Simulation summary

Compound & Space group & Case & expt. & Theory & Remark & Work function [eV] \\
\hline
MnP-type CrP & - & (0 0 1) face, 11.9 Å slab & - & GGA-PBEsol & doubtful & 4.93 \\
Sn$_{2}$GeSSe$_{5}$ & - & substitutional In impurity at the Sn site (next to 2 S and 4 Se) in a sheet, dopant: In, 16.7% & - & GGA-PBEsol & doubtful & 5.91 \\
titanium germanide TiGe & P6$_{3}$/mmc & (0001) face, 15.2 Å slab & - & r²SCAN & - & 4.67 \\
niobium iridium silicide NbIrSi & Pnma & (0 0 1) face, 3.6 Å slab & - & revPBE & - & 3.95 \\
ordered In$_{0.5}$Ga$_{0.5}$S & - & neutral Ga vacancy defect in a sheet, 36 atoms/cell & - & r²SCAN & doubtful & 6.42 \\
alpha′-CoFe & - & (1 1 0) face, 7.9 Å slab & - & GGA-PBE & - & 4.87 \\
Pt$_{3}$Se$_{4}$Te$_{2}$ & P3m1 & ultrathin sheet, layer number N = 1 & - & DFT-LDA & doubtful & 5.33 \\
titanium nickel silicide TiNiSi$_{2}$ & - & (100)-oriented slab, ≈8-Å-thick layer with the outermost Ti substituted by Zr, indices in the ordered crystal's lattice basis & - & GGA-PBE & - & 3.94 \\
WSiGe & Pmmn & (010) surface, 8.1 Å film & - & GGA-PBE & - & 4.48 \\
MoSeTe & Pnma & ultrathin sheet, 3 layers thick & - & r²SCAN+rVV10 & - & 4.73 \\
hafnium carbide HfC & - & (001)-oriented slab, approximately 14 Å thick, with Ti on the outermost Hf sites & - & GGA-PBEsol & - & 4.83 \\
iron silicide Fe$_{3}$Si & Fm$\bar{3}$m & (1 1 0) face, 5.9 Å slab & - & GGA-PBE & - & 4.80 \\
vulcanite CuTe & Pmmn & sheet, 4 layers & - & rVV10 & doubtful & 4.73 \\
Hf$_{3}$CN$_{2}$ & C2/m & (1 0 0) face, 9.7 Å slab & - & r²SCAN & - & 3.34 \\
ordered Ta$_{0.5}$Nb$_{0.5}$ & Cmmm & (0 1 0) face, 18.6 Å slab & - & GGA-PBEsol & - & 4.70 \\
Hf2CN & R-3m & (11-20) surface, 4.8 Å film & - & r²SCAN & - & 3.40 \\
ZrRuN2 & R-3m & (11-20) surface, 6.6 Å film & - & GGA-PBE & - & 3.99 \\
NbW2 & I4/mmm & (001) surface, 19.4 Å film & - & GGA-PBEsol & - & 4.17 \\
Fe-Al compound FeAl & - & (110)-oriented slab, ~8 Å thick & - & GGA-PBE & - & 4.58 \\
WC-type WN & - & (11$\bar{2}$0) face, 10.0 Å slab & WN (phase not stated): work function 5 eV & GGA-PBEsol & - & 4.53 \\
C49 HfSi2 & Cmcm & (001) surface, 3.6 Å film & HfSi2 (Cmcm): work function 4.51 eV (298 K) & GGA-PBEsol & - & 4.35 \\
Ga2Ta3 & P4/mbm & (100) surface, 13.7 Å film & - & RPBE & - & 4.21 \\
C & R$\bar{3}$m & ultrathin sheet, layer number N = 1 & C (bilayer graphene, P63/mmc): work function 4.69 eV (few layers, 2 layers, 300 K, scanning Kelvin probe microscopy) & vdW-DF-cx & - & 4.42 \\
gray antimony (Sb) & - & (0001) face, 14.7 Å slab & Sb (rhombohedral, R-3m): work function 4.55 eV & PW91+SOC & - & 4.26 \\